Computed values

Q: What does DFT (LDA) give for ordered Ta<sub>0.5</sub>Nb<sub>0.5</sub>P (#44) (+1% (010) biaxial strain)?
A: The lowest optical phonon at the zone centre (negative if imaginary) is 160.8 cm⁻¹.

Task: estimate the PBE+D3(BJ) result for SnCdS2 (Cm) (on the lattice of SnZnS2).
Answer: calculated smallest direct gap 1.044 eV

Task: estimate the rVV10 result for SnSc2Te4 (R-3m) (on the lattice of GeSc2Te4) (remark: doubtful: the gap is so narrow that the bands may be inverted).
Answer: electron effective mass 1.02 m_e

Q: What does PBE+D3(BJ) give for SbTaP2I2 (P-6m2) (on the lattice of SbTaAs2I2)?
A: The mean distance to the nearest neighbour is 2.780 Å and the mean distance from the P site to its 4 nearest neighbours is 2.461 Å.

Q: What does DFT-PBEsol give for Na<sub>2</sub>O<sub>3</sub>Sn (#63)?
A: The electron effective mass is 0.39 m_e.

Task: estimate the DFT-PBEsol result for CuNa<sub>2</sub>P (#63) (+2.4% [100] uniaxial strain).
Answer: hole mass (harmonic mean over directions) 0.577 m_e, energy relative to the unstrained cell 2.359 meV/atom and uniaxial stress, positive in tension 1.662 GPa

Q: What does DFT-PBE give for CaCu5-type LaCo5 (P6/mmm)?
A: The formation energy is -0.01 eV/atom.

Q: What does rev-vdW-DF2 give for Ge<sub>2</sub>InSbTe<sub>5</sub> (#156)?
A: The volume is 29.6 Å³/atom.

Task: estimate the PET-OMAD-S (machine-learned potential) result for C<sub>7</sub>Mo<sub>2</sub>Si<sub>5</sub> (#160).
Answer: bulk modulus 217 GPa

Task: estimate the PET-OMat-S (machine-learned potential) result for CoGa2 (P4/mmm).
Answer: shear modulus (Hill average) 52.73 GPa, Young's modulus (Hill average) 136.7 GPa, elastic constant C11 175.7 GPa, elastic constant C12 59.75 GPa, elastic constant C13 81.87 GPa and elastic constant C33 222.3 GPa

Task: estimate the SevenNet-l3i5 (machine-learned potential) result for Ag<sub>4</sub>Fe<sub>2</sub>GaSi (#166).
Answer: volume 16.3 Å³/atom

Task: estimate the optB88-vdW result for CsCl-type CoFe.
Answer: density of states within about 0.2 eV of the Fermi level 0.825 states/eV per atom, mean Fermi velocity 3.527 10⁵ m/s, spin polarisation near the Fermi level -62.71 %, largest spin moment on one atom 2.715 μB and energy relative to the Amm2 structure -38.72 meV/atom
Experimentally, CoFe (Pm-3m) has an ordered moment of 2.9 μB (for Fe).

Q: What does hybrid DFT (HSE06) give for ordered Sn<sub>1.5</sub>Ge<sub>1.5</sub>As<sub>4</sub> (#146) (remark: doubtful: the step to a band edge, which was taken from another method's bands, may not hold here)?
A: The calculated band gap is 0.34 eV.

Q: What does PET-MAD-S 1.6 (machine-learned potential) give for CuN<sub>2</sub>RbTi (#115) (-3% [100] uniaxial strain)?
A: The volume is 16.6 Å³/atom.

Task: estimate the PBE+D3(BJ) result for ordered Ta<sub>0.25</sub>Nb<sub>0.75</sub>S<sub>2</sub> (#156).
Answer: formation energy -1.19 eV/atom

Task: estimate the DFT-PBEsol result for Ag<sub>2</sub>Se (#225) (-1.2% (001) biaxial strain).
Answer: volume 21.4 Å³/atom
In experiments on unstrained Ag2Se (P212121), the volume is 19.80 Å³/atom (diffraction).

Task: estimate the DFT-PBEsol result for cubic SrZrO3 (Pm-3m) (at 5 GPa).
Answer: volume 13.7 Å³/atom
In experiments on SrZrO3 (Pnma) at ambient pressure, the volume is 13.79 Å³/atom (diffraction).

Q: What does r2SCAN+rVV10 give for SeTe (#154) (+1.6% (0001) biaxial strain)?
A: The lowest optical phonon at the zone centre (negative if imaginary) is 46.24 cm⁻¹.

Task: estimate the DFT-PBEsol result for MoReSe<sub>4</sub> (#187) (remark: doubtful: it includes the strain energy of another functional's geometry).
Answer: formation energy -0.37 eV/atom

Task: estimate the DFT (r2SCAN) result for Sr2TiHfO6 (Amm2) (remark: doubtful: it includes the strain energy of another functional's geometry).
Answer: formation energy -3.59 eV/atom

Task: estimate the DFT-PBE result for ordered Sc<sub>0.5</sub>Al<sub>0.5</sub>N (#141).
Answer: energy relative to the R-3m structure 41.66 meV/atom

Task: estimate the PET-OMat-S (machine-learned potential) result for SnSi3 (P-4m2) (on the lattice of GeSi3).
Answer: lowest optical phonon at the zone centre (negative if imaginary) 59.98 cm⁻¹

Task: estimate the DFT-PBEsol result for S<sub>10</sub>Ta<sub>3</sub>V (#38) (remark: doubtful).
Answer: hole mass (harmonic mean over directions) 0.726 m_e

Q: What does DFT-PBEsol give for Mg<sub>2</sub>O<sub>3</sub>Zn (#164) (-2.4% equibiaxial strain in (0001), other strain components zero)?
A: The static dielectric constant is 11.8.